Computed values

Within HSE06, MgSrNF (space group #160) is found to have a computed smallest direct gap of 2.400 eV. As measured, HfPd (Cmcm) has a formation enthalpy of -134.8 kJ/mol (high-temperature mixing calorimetry at 1400 K). HfPd (space group #129) was studied in LDA (remark: doubtful: it includes the strain energy of another functional's geometry), where its formation energy from the elements equals -0.63 eV/atom. Li2GaScO4 (space group #10) was studied in r²SCAN (remark: doubtful), where its directionally averaged hole effective mass (harmonic mean) equals 1.521 m_e. MoTe3S8 (space group #166) was studied in vdW-DF-cx (remark: doubtful: it includes the strain energy of another functional's geometry), where its TeS2–MoS2 mixing energy (R-3m endmembers as reference) equals 51.60 meV atom⁻¹. Within GGA-PBEsol, CeCuGe (space group #194) (+0.8% biaxial strain in the (0001) plane) is found to have a (0001) out-of-plane strain of -1.369 %. Within GGA-PBEsol, LiTiRuSb (space group #216) (remark: without LO-TO splitting) is found to have a highest optical phonon frequency at Γ of 415 cm⁻¹. SrPdSb (space group #194) was studied in HSE06 (remark: without LO-TO splitting), where its highest optical phonon frequency at Γ equals 201 cm⁻¹. ordered In0.75Ga0.25Sb (space group #166) was studied in HISS, where its computed band-gap energy equals 0.00 eV.